{"compound": "SnZn2Ca6", "space_group": "Immm", "method": "DFT (r2SCAN)", "Zn 3d orbital occupancy per atom": 10, "centroid of the occupied Zn 3d PDOS (E_F = 0) [eV]": -7.28, "Sn 5s orbital occupancy per atom": 1.8, "centroid of the occupied Sn 5s PDOS (E_F = 0) [eV]": -7.00, "Sn 5p orbital occupancy per atom": 4.4, "centroid of the occupied Sn 5p PDOS (E_F = 0) [eV]": -1.58}
{"compound": "Al5CoMg", "space_group": "P4/mmm", "method": "DFT (r2SCAN)", "unscreened Drude plasma frequency ħω_p [eV]": 4.84, "minimum Drude plasma frequency over polarization directions [eV]": 4.76, "lowest volume plasmon energy E_p [eV]": 15.93, "−ε′/ε″ (633 nm)": 0.29, "solar absorptivity of the opaque material [%]": 35, "T_lum (film thickness 10 nm) [%]": 14}
{"compound": "Al3Os2", "space_group": "I4/mmm", "method": "DFT (r2SCAN)", "unscreened Drude plasma frequency ħω_p [eV]": 4.40, "minimum Drude plasma frequency over polarization directions [eV]": 2.55, "lowest volume plasmon energy E_p [eV]": 1.44, "extent of the optically clear region above the plasmon energy [eV]": 0.00, "solar absorptivity of the opaque material [%]": 55, "T_lum (film thickness 10 nm) [%]": 38}
{"compound": "C3H10CaCl2N2O4", "space_group": "P-1", "method": "DFT (r2SCAN)", "bandgap (r2SCAN, SOC not included) [eV]": 5.56}
{"compound": "Mg31CuO32", "space_group": "Pm-3m", "method": "hybrid DFT (HSE06)", "highest Cu on-site moment magnitude within atom-centered spheres [μ_B]": 0.77}
{"compound": "Ru6Ta2B", "space_group": "Fm-3m", "system": "99Ru Mössbauer spectrum", "method": "DFT (r2SCAN)", "δ(Ru) relative to metallic Ru [mm/s]": -0.02, "quadrupolar coupling constant at the Ru nucleus [mm/s]": -0.51, "zz component of the Ru electric-field-gradient tensor in its principal axis system [×10²¹ V/m²]": -6.53, "asymmetry parameter of the electric field gradient at Ru": 0.00}
{"compound": "CoRe2O8·4H2O", "space_group": "P-1", "method": "r²SCAN+U+rVV10", "elastic stiffness C44 [GPa]": 16.3, "elastic stiffness C55 [GPa]": 12.7, "elastic stiffness C66 [GPa]": 20.5, "elastic stiffness C14 [GPa]": -2.0, "elastic stiffness C15 [GPa]": 1.6, "elastic stiffness C16 [GPa]": -7.0}
{"compound": "Cu5SnO10B2", "space_group": "P2_1/c", "method": "r²SCAN shifted to the HSE06 gap", "long-wavelength index of refraction": 2.01, "electronic contribution to the dielectric constant": 4.04, "refractive index at a wavelength of 589 nm": 2.08, "long-wavelength birefringence": 0.193, "refractive-index anisotropy at 589 nm": 0.227, "V-number": 18}
{"compound": "Hg7P4Br6", "space_group": "P21/c", "method": "r²SCAN+rVV10", "cell volume per atom [Å³/atom]": 26.1}
{"compound": "Co3Sb5As", "space_group": "P2/m", "method": "DFT (r2SCAN)", "formation enthalpy [eV per atom]": -0.09}
{"compound": "YCeC2Br2", "space_group": "Cm", "method": "r²SCAN+rVV10", "intraband plasma frequency [eV]": 2.51, "v_F,rms [×10⁵ m/s]": 3.77, "ρ·λ [×10⁻¹⁶ Ω m²]": 36.7, "lowest plasma frequency ω_p [eV]": 0.30, "Drude plasma energy (maximum over directions) [eV]": 3.42, "ρλ along the most favorable axis [×10⁻¹⁶ Ω m²]": 21.6}
{"compound": "Ba2NiWO6", "space_group": "Fm-3m", "method": "r²SCAN+U", "cell volume per atom [Å³/atom]": 13.2, "measured": "volume 13.12 Å³/atom (diffraction)"}
{"compound": "NiTi2O5", "space_group": "C2/c", "method": "GW (G₀W₀@r²SCAN)", "calculated minimum vertical gap between the valence and conduction bands [eV]": 3.27, "calculated SOC-corrected band gap [eV]": 3.08, "Z_VBM": 0.68, "quasi-particle pole strength at the conduction band bottom": 0.71}
{"compound": "Au3V", "space_group": "P4/mmm", "method": "DFT (r2SCAN)", "interband contribution to ε_2 at 3 eV": 13, "interband contribution to ε_2 at 5 eV": 6.1}
{"compound": "AuAgSe2", "space_group": "P2_1/c", "method": "DFT (r2SCAN)", "maximum ρλ over the transport axes [×10⁻¹⁶ Ω m²]": 122}
{"compound": "Pt4ZrHf2Sb4", "space_group": "I-42m", "method": "DFT (r2SCAN)", "electron band mass [m₀]": 0.81}
{"compound": "TiScP", "space_group": "Pnma", "method": "DFT (r2SCAN)", "intraband plasma frequency [eV]": 1.89, "v_F,rms [×10⁵ m/s]": 2.28, "ρ·λ [×10⁻¹⁶ Ω m²]": 32.3, "lowest plasma frequency ω_p [eV]": 1.27, "Drude plasma energy (maximum over directions) [eV]": 2.62, "ρλ along the most favorable axis [×10⁻¹⁶ Ω m²]": 17.2}
{"compound": "C5H5BClNO2", "space_group": "P2_1/c", "method": "r²SCAN+rVV10 shifted to the HSE06 gap", "absorption threshold for vertical transitions at α = 1 μm⁻¹ [eV]": 4.97, "calculated onset energy in excess of the band gap E_g [eV]": 0.05, "absorption threshold for vertical transitions at α = 10 μm⁻¹ [eV]": 5.03, "optical absorption coefficient for vertical transitions at a wavelength of 589 nm [per μm]": 0.00, "ideal solar cell efficiency for a 0.5 μm thick absorber with direct absorption only [%]": 0.0}
{"compound": "Ru2LaAs2", "space_group": "I4/mmm", "method": "DFT (r2SCAN)", "average La Bader charge [e]": 1.58, "average Ru Bader charge [e]": -0.31, "average As Bader charge [e]": -0.47}
{"compound": "NiCs2As2", "space_group": "Cmcm", "method": "r²SCAN+rVV10 shifted to the HSE06 gap", "long-wavelength index of refraction": 2.66, "electronic contribution to the dielectric constant": 7.09, "refractive index at a wavelength of 589 nm": 3.70, "long-wavelength birefringence": 0.258, "refractive-index anisotropy at 589 nm": 1.279, "absorption threshold for vertical transitions at α = 1 μm⁻¹ [eV]": 1.78}
{"compound": "PaLi3O4", "space_group": "I4/mmm", "method": "DFT (r2SCAN)", "electron band mass [m₀]": 19.00}
{"compound": "SnSb2O3Br2", "space_group": "P2_1/m", "method": "r²SCAN+rVV10", "cell volume per atom [Å³/atom]": 24.1}
{"compound": "Sn2Rh3Ac", "space_group": "P6/mmm", "method": "DFT (r2SCAN)", "maximum ρλ over the transport axes [×10⁻¹⁶ Ω m²]": 43.1}
{"compound": "Ni9Zr2Y", "space_group": "P4/mmm", "method": "DFT (r2SCAN)", "dip position in the reflection spectrum [nm]": 480, "dip reflectance [%]": 59}